Calculated properties

## IrMn5 (Cmmm, no. 65)
GGA-PBEsol results
B0: 194 GPa

## TiSOCl6 (P-1, no. 2)
r2SCAN+D3(BJ) results
directionally averaged hole effective mass (harmonic mean): 2.541 m₀

## NiMo4W (P3m1, no. 156)
WC results
DOS within ~0.2 eV of EF: 1.019 states/eV per atom

## ScCa3NP2 (Immm, no. 71)
HSE results
calculated minimum direct band gap: 1.410 eV

## VMnLi4P3O12 (P1, no. 1)
r²SCAN results
θD from elastic constants: 569.0 K

## NaLi2CrF6 (R-3)
WC results
remark: doubtful
average electron effective mass: 7.47 m₀

## MgGa2S4 (R3m)
SevenNet-0 (machine-learned potential) results
single-crystal elastic constant C44: 18.38 GPa
Poisson's ratio (Voigt–Reuss–Hill average): 0.381
isotropic aggregate VP: 5.218 km s⁻¹
transverse sound velocity vt of the polycrystalline aggregate: 2.287 km s⁻¹
θD from elastic constants: 284.1 K

## GaZnNi4N2 (P-6m2, no. 187)
r2SCAN+rVV10 results
calculated E_gap: 0.0 eV

## Mn3Co2Ni7 (Pmmm), -2.25% uniaxial strain along [100]
MEAM (force field) results
total energy per atom referenced to zero strain: 2.418 meV per atom
uniaxial stress σ (positive in tension): -3.000 GPa

## Cu3Au5 (P4/mmm, no. 123)
GGA-PBEsol results
V/N: 15 Å³ per atom

## ZrZnCu2S4 (Pmn21, no. 31)
HSE results
mass per unit volume: 4.204 g/cm^3
mean nearest-neighbour distance: 2.345 Å
lattice parameter along the a axis: 7.776 Å
b-axis length: 6.628 Å
lattice parameter c: 6.314 Å
average of the 4 shortest interatomic distances from the Zr site: 2.425 Å

## TaTiCo3Cu (R3m), +2.4% uniaxial strain along [0001], other dimensions held
r2SCAN+SOC results
DOS within ~0.2 eV of EF: 1.252 states/eV per atom
total energy per atom referenced to zero strain: 8.635 meV per atom
uniaxial stress σ (positive in tension): 8.764 GPa

## ZnPt4Co (P4/mmm, no. 123)
rVV10 results
net magnetization: 0.5 μB/atom

## ScGaIn4N6 (P3, no. 143)
DFT-LDA results
calculated minimum direct band gap: 0.860 eV

## PtAg9 (Pmmm, no. 47)
r²SCAN results
mass per unit volume: 11.38 g/cm^3
mean nearest-neighbour distance: 2.844 Å
average of the 12 shortest interatomic distances from the Pt site: 2.868 Å

## Sn3TiS8 (R-3m, no. 166), +2% biaxial strain in the (11-20) plane, other dimensions held
GGA-PBEsol results
calculated E_gap: 0.4 eV

## CuWO3F2 (P21/m), at 16 GPa
HSE results
largest single-site spin moment (m_max): 0.802 μB

## Zn2BeSe2Te (P3m1, no. 156)
GGA-PBEsol results
calculated minimum direct band gap: 0.720 eV

## Ta2Nb2SiC2 (R3m), R3m order with 21% unlike pairs
PET-MAD-S 1.6 (machine-learned potential) results
V/N: 14 Å³ per atom

## Ca2Ag (I4/mmm)
GGA-PBEsol results
V/N: 29 Å³ per atom

## In8Cu2AuCo (I4/mmm, no. 139)
GGA-PBEsol results
V/N: 21 Å³ per atom

## MgGeO3 (P4mm)
HSE results
calculated minimum direct band gap: 4.408 eV
measured: MgGeO3 (Pbca): optical gap 5.68 eV (polycrystal, 295 K, diffuse reflectance)

## SnCuS3 (R-3, no. 148)
r2SCAN+D3(BJ) results
calculated E_gap: 0.0 eV

## LaPtAlGe (Cmcm)
r²SCAN results
V/N: 21 Å³ per atom

## cadmium diarsenate (P-1, no. 2), on the lattice of Mg2As2O7
GGA-PBEsol results
directionally averaged hole effective mass (harmonic mean): 2.191 m₀
median of the optical transition energies: 8.588 eV

## SnPb5S6 (P2/m, no. 10), at 4.5 GPa
HSE results
calculated minimum direct band gap: 0.164 eV

## W2MoC (Cmcm, no. 63)
DFT-LDA results
remark: doubtful: it includes the strain energy of another functional's geometry
heat of formation: 0.1 eV per atom

## dicopper telluride (P4/nmm, no. 129)
HSE06+D3(BJ) results
heat of formation: -0.1 eV per atom
measured: Cu2Te (phase not stated): formation enthalpy -10 kcal/mol, or -0.145 eV/atom (298 K)

## C3H5N9 (P-1, no. 2), at 4.5 GPa
r2SCAN+D3(BJ)-ATM results
V/N: 8 Å³ per atom
measured: C3H5N9 (P-1) at ambient pressure: volume 9.92 Å³/atom (150 K, diffraction)

## RhRb5TeO2 (P4/mmm, no. 123)
BEEF-vdW results
V/N: 36 Å³ per atom

## PbIrNb (F-43m, no. 216)
HSE results
Poisson's ratio (Voigt–Reuss–Hill average): 0.338
isotropic aggregate VP: 4.494 km s⁻¹
transverse sound velocity vt of the polycrystalline aggregate: 2.225 km s⁻¹
θD from elastic constants: 272.1 K
directionally averaged hole effective mass (harmonic mean): 0.649 m₀

## Al2InScN4 (P3m1, no. 156)
GGA-PBEsol results
remark: without LO-TO splitting
highest phonon wavenumber at q = 0 (without LO–TO splitting): 783 1/cm